Computed values

ordered Na₀.₄Li₀.₆FeO₂ [No. 6] was studied in r²SCAN+U, where its atomic volume equals 10 A^3/atom. Within PBE, Ba₂Cd [No. 139] is found to have an atomic volume of 47 A^3/atom. Experimentally, it has a volume of 46.23 Å³/atom (diffraction). Fe2NBr2 [I4/mmm] was studied in r²SCAN+rVV10, where its volumetric mass density equals 4.94 g/cm³, its energy relative to competing phases equals 193 meV atom⁻¹, its E_coh per atom equals 3.82 eV/atom and its density of states at the Fermi energy equals 0.62 per eV per atom. Mg₃FeO₄ [No. 12] was studied in r²SCAN+U, where its volumetric mass density equals 4.19 g/cm³ and its energy relative to competing phases equals 11 meV atom⁻¹. Within r2SCAN, ScNi₄Al [No. 216] is found to have a volumetric mass density of 6.76 g/cm³, an energy relative to competing phases of 32 meV atom⁻¹, an E_coh per atom of 4.84 eV/atom and a density of states at the Fermi energy of 0.75 per eV per atom. Within r2SCAN, Ca₂EuVO₆ [No. 148] is found to have a formation energy from the elements of -3.0 eV/atom. Ni₃Cr₂S₆ [No. 148] was studied in r²SCAN+rVV10, where its volumetric mass density equals 4.69 g/cm³ and its E_coh per atom equals 4.43 eV/atom. EuYON [No. 123] was studied in r2SCAN (remark: the magnetic order is undecided), where its largest atomic magnetic moment equals 6.62 Bohr magnetons, its μ_0M equals 0.00 T, its magnitude of the spin polarization at the Fermi level equals 0.0 % and its lowest energy among non-FM spin configurations, referenced to FM equals -3 meV per magnetic atom. behierite (TaBO₄) was studied in PBE0, where its atomic volume equals 9 A^3/atom. In the lab, it shows a volume of 8.82 Å³/atom (diffraction). Mn₂TcF₆ [No. 162] was studied in r²SCAN+U, where its volumetric mass density equals 4.20 g/cm³. Within r²SCAN+U, Sr₄Fe₂Al₂O₁₁ [No. 65] is found to have a volumetric mass density of 5.25 g/cm³ and an energy relative to competing phases of 45 meV atom⁻¹. Rb2ReI6 [Fm-3m] was studied in r²SCAN+rVV10, where its largest atomic magnetic moment equals 2.11 Bohr magnetons, its μ_0M equals 0.00 T and its lowest energy among non-FM spin configurations, referenced to FM equals -22 meV per magnetic atom. Within r2SCAN, YFe₂Si₂ [No. 139] (treated as non-magnetic) is found to have a rigidity modulus of 94 GPa and a modulus of elasticity of 233 GPa. FeTiO₃ [No. 1] was studied in r²SCAN+U+rVV10, where its atomic volume equals 11 A^3/atom. Experiment gives FeTiO3 (R-3) a volume of 10.53 Å³/atom (diffraction). RbInSn₂Se₆ [No. 1] was studied in HSE06, where its theoretical band gap E_g equals 2.1 eV. FeThTe [Pnma] (no spin) was studied in r²SCAN+rVV10, where its volumetric mass density equals 10.21 g/cm³ and its E_coh per atom equals 5.05 eV/atom.